SCAN gives monoclinic ordered Hf0.5Ti0.5CrN (Pm, no. 6) (remark: doubtful) an electronic density of states near the Fermi level (within about 0.2 eV) of 0.350 states/eV per atom, a spin polarization ratio near the Fermi energy of -19.65 % and a largest local magnetic moment (spin contribution) of 1.699 μ_B.

vdW-DF3-opt1 gives trigonal Hf2WS5Te (P3m1, no. 156) a heat of formation of -1.2 eV atom⁻¹.

PBEsol predicts that monoclinic W2Co2NiRh (C2, no. 5) ((001) plane strained biaxially by +1.6%, remaining dimensions unchanged) has an electronic density of states near the Fermi level (within about 0.2 eV) of 1.093 states/eV per atom, an energy relative to the unstrained structure of 13.33 meV atom⁻¹ and an average in-plane stress (σxx + σyy)/2 (tensile > 0) of 10.16 GPa.

r2SCAN+rVV10 predicts that tetragonal BaPbCoGe2 (I4mm, no. 107) has a heat of formation of -0.3 eV atom⁻¹.

MACE-MPA-0 (machine-learned potential) gives rhombohedral Hf2Re3Fe (R-3m, no. 166) (remark: without LO-TO splitting) a highest optical phonon frequency at Γ of 300 cm⁻¹.

r2SCAN gives monoclinic ordered Sc0.2In0.4Al0.2Ga0.2N (Cm, no. 8) an average volume per atom of 13 Å3/atom.

HSE06 gives cubic mercuric oxide (HgO) (Pm-3m, no. 221) a theoretical electronic band gap of 0.0 eV. Experiment gives HgO (Pnma) a band gap of 2.2 eV (at an unstated temperature).

r2SCAN gives HfGeO4 (P21/c) an average volume per atom of 11 Å3/atom. When HfGeO4 (I41/a) is measured, the volume is 10.34 Å³/atom (diffraction).

PBEsol gives orthorhombic ordered Cd0.75Hg0.25S0.75Se0.25 (Amm2, no. 38) a bulk modulus of 59 GPa.

HSE12 gives triclinic FeCo3Pd (P-1, no. 2) (ordering with P-1 symmetry, 62% of pairs unlike) a net magnetization of 1.9 μ_B/atom.

GFN1-xTB (tight binding) gives orthorhombic V5PtC2 (Immm, no. 71) (remark: doubtful: it relaxed to a cell whose proportions differ from the given one's by over 8%) an average volume per atom of 11 Å3/atom.

PBEsol gives orthorhombic NbV2W9 (Immm, no. 71) (+3.6% [010]/[001] shear strain) a theoretical electronic band gap of 0.0 eV.

PBEsol predicts that tetragonal manganese telluride (MnTe) (P4_2/mnm, no. 136) (remark: not the ground state) has a net magnetization of 2.5 μ_B/atom.

MACE-MPA-0 (machine-learned potential) gives orthorhombic HfZrCuNiSn4 (Pmm2, no. 25) an arithmetic mean of the Voigt and Reuss shear moduli of 26.59 GPa, a Hill-averaged Young's modulus of 73.47 GPa, a Poisson's ratio (Hill) of 0.382, a polycrystalline longitudinal elastic wave velocity vl of 3.912 km/s, a transverse elastic wave velocity in the polycrystal of 1.711 km/s and an elastic Debye temperature θD of 212.6 K.

r2SCAN gives BaSrNH (Cm) (-1% biaxial strain in the (010) plane) an a-axis lattice constant of 6.580 Å, a lattice constant b of 11.48 Å, a length of lattice vector c of 6.654 Å, a density of 4.756 g/cm^3, an average nearest-neighbor distance of 2.628 Å and a distance from nitrogen to the closest atom in its first coordination shell of 2.552 Å.

rSCAN gives Ti2Ta2W2C3 (C2/m) (remark: doubtful: it includes the strain energy of another functional's geometry) a heat of formation of -0.6 eV atom⁻¹.

r2SCAN+D3(BJ)-ATM gives tetragonal Mo5RuGe2 (P-4m2, no. 115) an average volume per atom of 15 Å3/atom.

PBEsol predicts that trigonal Sr3Mg2Ag2Bi4 (P-3m1, no. 164) ((0001) in-plane biaxial strain of -1.2%) has an average volume per atom of 30 Å3/atom.

r2SCAN gives Ge5Se3Te2 (C2/m) (at 1.5 GPa) a theoretical smallest direct gap of 0.176 eV.

HSEsol predicts that tetragonal ordered BaMg2Zn0.5Cd0.5Cu (P4mm, no. 99) has a theoretical electronic band gap of 0.0 eV.

r2SCAN gives rhombohedral ordered In0.25Ga0.75N (R3m, no. 160) an elastic Debye temperature θD of 534.3 K.

HSE06 gives cubic lanthanum aluminate (Pm-3m, no. 221) an energy at which optical absorption first reaches 10 per micrometre of 6.817 eV, a R at 589 nm of 11.12 %, a n at 589 nm of 2.001, an extinction coefficient at 589 nm of 0.000, a n at 193 nm of 2.518 and an extinction coefficient at 193 nm of 0.033. Experimentally, LaAlO3 (R-3c) has a refractive index of 2 (single crystal, at 611 nm).

r2SCAN+D3(BJ) predicts that hexagonal ditungsten trinitride (under uniaxial strain of +3.6% in the [0001] direction, other dimensions fixed) has a theoretical electronic band gap of 0.0 eV.

PBEsol gives trigonal TlRuCrO6 (P312, no. 149) (remark: doubtful) an average volume per atom of 12 Å3/atom.

HSE06 predicts that Hf3Ta2CrN6 (P3m1) has a net magnetization of 0.2 μ_B/atom.

BEEF-vdW predicts that monoclinic Cd3Zn4Te7 (Cm, no. 8) has a conduction-band effective mass of 0.07 mₑ.

r2SCAN gives MnZnF4 (C2/c) a minimum distance from Zn to any other atom of 1.960 Å.

HSE06+D3(BJ) predicts that trigonal VWS3Se (P3m1, no. 156) has a net magnetization of 0.2 μ_B/atom.

PBEsol predicts that monoclinic Y4In2O (P2_1/m, no. 11) ((001) in-plane biaxial strain of +2%) has a theoretical electronic band gap of 0.0 eV.

SevenNet-0 (machine-learned potential) gives trigonal KZnInCl6 (P312, no. 149) a heat of formation of -1.4 eV atom⁻¹.

LDA predicts that rock-salt yttrium nitride (+1.12% [001]/[110] shear strain) has an energy relative to the unstrained structure of 0.692 meV atom⁻¹ and a shear stress of 1.447 GPa.

PBEsol gives W2NbGe2 (P4/mbm) a bulk modulus of 217 GPa.